| formula | symmetry | case | theory | remark | result | expt. |
|---|---|---|---|---|---|---|
| NbVO4 | No. 65 | - | PBE | - | density 5.159 g/cm³; mean distance to the nearest neighbour 2.000 Å; lattice constant a 6.624 Å; lattice constant b 6.731 Å; lattice constant c 3.001 Å; mean distance from the Nb site to its 6 nearest neighbours 2.011 Å | - |
| ZrMoN2 | No. 166 | - | r²SCAN | doubtful: it includes the strain energy of another functional's geometry | formation energy -1.09 eV/atom | - |
| Sr2Hg4TlIn | No. 166 | -1.2% axial strain in the [0001] direction | PBEsol | - | lattice constant a 5.306 Å; lattice constant c 25.64 Å; density 10.33 g/cm³; mean distance to the nearest neighbour 3.181 Å; shortest distance from Hg to its first shell of neighbours 3.148 Å; longest distance from Hg to its first shell of neighbours 3.715 Å | - |
| Ca2AsCl | No. 156 | - | PBEsol | - | lattice constant a 4.312 Å; lattice constant c 7.230 Å; density 2.717 g/cm³; mean distance to the nearest neighbour 2.810 Å; shortest distance from As to its first shell of neighbours 2.826 Å; longest distance from As to its first shell of neighbours 2.937 Å | - |
| HfSi3O8 | No. 156 | - | LDA | - | hole mass (harmonic mean over directions) 1.579 m_e | - |
| In2Al4N5Sb | No. 156 | - | LDA | - | density of states within about 0.4 eV of the Fermi level 0.116 states/eV per atom | - |
| IrCu | No. 65 | - | PBEsol | - | volume 13.2 Å³/atom | - |
| NaMg14V | P-6m2 | -0.8% biaxial strain in the (0001) plane | PBEsol | - | density of states within about 0.4 eV of the Fermi level 0.519 states/eV per atom; spin polarisation near the Fermi level 11.45 %; largest spin moment on one atom 2.549 μB; energy relative to the unstrained cell 0.845 meV/atom; mean in-plane stress, positive in tension -0.708 GPa | - |
| ZrSnSSe3 | - | nanosheet, uniaxial Δa/a0 = +2.4%, with a the shortest lattice vector | PBE | doubtful | work function 6.05 eV | - |
| Pb3Ti2SnO9 | No. 99 | - | PBE | - | calculated smallest direct gap 2.137 eV | - |
| ThNiPb | No. 189 | - | PET-OMat-S (machine-learned potential) | without LO-TO splitting | highest zone-center phonon 155 cm-1 | - |
| ordered Hg0.25Zn0.75S0.5Te0.5 | No. 156 | - | Stillinger-Weber (force field) | - | volume 25.4 Å³/atom | - |
| bismuth(V) fluoride (BiF5) | No. 87 | - | r2SCAN+rVV10 | - | calculated smallest direct gap 2.630 eV | - |
| BaNbMnAs2 | No. 119 | - | SevenNet-0 (machine-learned potential) | - | formation energy -0.61 eV/atom | - |
| tungsten hemiboride (W2B) | No. 140 | ε_biax = -1% in the (001) plane | PBE | - | volume 12.3 Å³/atom | unstrained W2B (I4/mcm): volume = 12.26 Å³/atom (diffraction) |
| Hf2CN | No. 59 | biaxially strained by -2.4% in the (100) plane, cell otherwise fixed | optB88-vdW | - | density of states within about 0.2 eV of the Fermi level 0.186 states/eV per atom; energy relative to the unstrained cell 29.50 meV/atom; mean in-plane stress, positive in tension -17.25 GPa | - |